| Crystal | Symmetry | Case | Functional | V/N [A^3/atom] | measured |
|---|---|---|---|---|---|
| Ag2Ga2STe3 | C2 | at 3 GPa | PBEsol | 25.6 | - |
| Rh3V | Pm-3m | -0.75% uniaxial strain along [111] | r²SCAN | 13.4 | unstrained Rh3V (Pm-3m): volume = 13.55 Å³/atom (diffraction) |
| B2NP | P3m1 | +1% biaxial strain in the (10-10) plane | GFN1-xTB (tight binding) | 9.1 | - |
| B2NiY | Amm2 | at 2 GPa | r2SCAN+rVV10+SOC | 13.3 | - |
| Mg4Se3Te | Pm-3m | +2% biaxial strain in the (111) plane | mBEEF | 22.4 | - |
| ZrCo2P2 | I4/mmm | - | HSE12 | 12.5 | - |
| B8CdMg3 | P6/mmm | - | PBEsol | 9.8 | - |
| CsNdS2 | R-3m | - | SevenNet-l3i5 (machine-learned potential) | 31.7 | - |
| MoN3Y | Ama2 | +1.5% biaxial strain in the (010) plane | PBEsol | 14.6 | - |
| AlGa2NP2 | I-4m2 | - | r²SCAN | 17.0 | - |
| F6PtRb2 | Fm-3m | - | PBEsol | 17.5 | - |
| NiP2 | P21/c | - | PBEsol | 13.7 | NiP2 (C2/c): volume = 14.50 Å³/atom (diffraction) |